Simulation summary

In6TeS5, ultrathin sheet by HSE06@PBE (remark: doubtful) => ionisation energy 6.79 eV
Sc3InAl2N6 (scandium indium aluminum nitride) (P4mm), biaxial ε∥ = -0.8%, (001) plane by PBE => E(ε) − E(0) 1.561 meV atom⁻¹, average of the two in-plane principal stresses (tension taken as positive) -2.930 GPa
Al3PBiSb (P3m1) by SCAN => G_Hill 32.99 GPa, E_VRH 83.53 GPa, C11 107.2 GPa, C12 37.15 GPa, C13 30.88 GPa, C33 123.7 GPa
ZrTi3N4 (R-3m), +3% biaxial strain in the (0001) plane by PBE => strain along the (0001) plane normal -2.146 %
Au-Ni-Sn compound Au2Ni3Sn2 (C2/m), -1.5% axial strain in the [001] direction by PBE => a-axis length 12.16 angstrom, lattice parameter b 4.054 angstrom, length of lattice vector c 5.203 angstrom, density 10.98 g/cm³, ⟨dNN⟩ 2.589 angstrom, shortest Ni–X distance (X in the first shell) 2.578 angstrom
aluminium monoselenide, ultrathin sheet, -0.75% uniaxial strain along the shortest lattice vector by r²SCAN => a-axis length 3.735 angstrom, lattice parameter b 9.986 angstrom, ⟨dNN⟩ 2.447 angstrom, vertical distance between the top and bottom atoms 3.192 angstrom, shortest Se–X distance (X in the first shell) 2.447 angstrom, maximum first-shell Se–neighbour separation r_max 2.480 angstrom
ReO3-type molybdic anhydride (Pm-3m) by PBE => aggregate compressional wave velocity VP 9.122 km s⁻¹, transverse elastic wave velocity in the polycrystal 5.093 km s⁻¹, Debye temperature derived from elastic moduli 701.7 K; vs experiment: MoO3 (Pnma): Debye temperature 340 K (calorimetric, specific heat)
GeSi7 (R3m) by PET-OMAD-S (machine-learned potential) => enthalpy of formation 0.00 eV per atom
InGaAsSb (Pmm2), biaxial ε∥ = +3%, (001) plane by PET-MAD-S 1.6 (machine-learned potential) => E(ε) − E(0) 11.66 meV atom⁻¹, average of the two in-plane principal stresses (tension taken as positive) 2.119 GPa
hexagonal close-packed elemental magnesium by PBEsol => DOS near EF (about ±0.2 eV) 0.427 states/eV per atom
Au-Mg-In-Sn compound Au2MgInSn (P-6m2) by SCAN => DOS near EF (about ±0.2 eV) 0.333 states/eV per atom
TiTaSiGe (Cm), +3.6% [001]/[010] shear strain by PBE => calculated electronic band gap 0.00 eV
GaAlN2 (Pmn21) by GW (G₀W₀@PBE) => calculated electronic band gap 4.37 eV
Ru-Co compound RuCo (R-3m), +5.4% [11-20]/[1-100] shear strain by WC (remark: not the ground state) => DOS near EF (about ±0.2 eV) 1.378 states/eV per atom, Fermi-surface average of vF 4.052 10⁵ m/s, spin polarization ratio near the Fermi energy -6.10 %, largest atomic spin magnetic moment 0.872 Bohr magnetons
LiMnRhO4 (lithium manganese rhodium oxide) (Imma), +1% axial strain in the [100] direction by PBEsol => electron effective mass m* 1.30 m_0
L12 Pt3Ga, +4.5% axial strain in the [001] direction by PBEsol => calculated electronic band gap 0.00 eV
SiGe (P63mc), -4.5% biaxial strain in the (11-20) plane by PBEsol => average of the two in-plane principal stresses (tension taken as positive) -7.417 GPa
InGaS2 (P-6m2) by LDA => calculated direct band gap 0.937 eV
magnesium germanium nitride (P3m1) by LDA => enthalpy of formation -0.66 eV per atom
V-Al compound VAl (P-6m2) by WC => DOS near EF (about ±0.2 eV) 0.697 states/eV per atom, Fermi-surface average of vF 3.609 10⁵ m/s
InGaN2 (Cm) by GFN1-xTB (tight binding) => average volume per atom 14.9 Å³ per atom
Ti3Ta2Nb2N7 (R3m) by WC => DOS near EF (about ±0.4 eV) 0.433 states/eV per atom
MgZnO2 (magnesium zinc oxide) (P3m1) by LDA => G_Hill 41.29 GPa, E_VRH 113.0 GPa, energy relative to the Pmn21 phase -0.77 meV atom⁻¹
rock-salt YS (Fm-3m) by PET-OMAD-S (machine-learned potential) => average volume per atom 20.3 Å³ per atom; vs experiment: volume 20.65 Å³/atom (diffraction)
In4N3Cl3, ultrathin sheet by LDA => directionally averaged hole effective mass (harmonic mean) 0.237 m_0
cadmium(II) selenide (P63/mmc) by LDA => G_Hill 13.81 GPa, E_VRH 38.86 GPa, energy relative to the P3221 phase 71.27 meV atom⁻¹; vs experiment: CdSe (P63mc): shear modulus 15 GPa (polycrystal, 298 K), Young's modulus 42 GPa
gallium monoselenide (Fm-3m) by LDA => enthalpy of formation -0.41 eV per atom; vs experiment: GaSe (phase not stated): formation enthalpy -38 kcal/mol (298 K)
cadmium oxyorthosilicate (P4/nmm) by PBEsol+D3(BJ) (remark: doubtful: it includes the strain energy of another functional's geometry) => enthalpy of formation -1.73 eV per atom
CoNi7SiGe7 (Cm), biaxial ε∥ = +1.5%, (100) plane by PET-OMat-S (machine-learned potential) => average volume per atom 13.5 Å³ per atom
SnGe6Si (Cm), biaxial ε∥ = +3%, (001) plane by PET-OMAD-S (machine-learned potential) => E(ε) − E(0) 14.43 meV atom⁻¹, average of the two in-plane principal stresses (tension taken as positive) 3.087 GPa
TiTaC2 (titanium tantalum carbide) (Pmmn), +1.5% [001]/[100] shear strain by r²SCAN => lowest optical-branch frequency at the BZ center (negative for an imaginary mode) 119.9 1/cm
hexagonal MnCoGe (P63/mmc), +2.4% (0001) biaxial strain, out-of-plane dimension fixed by PBE => ⟨dNN⟩ 2.462 angstrom, shortest Mn–X distance (X in the first shell) 2.562 angstrom, maximum first-shell Mn–neighbour separation r_max 2.731 angstrom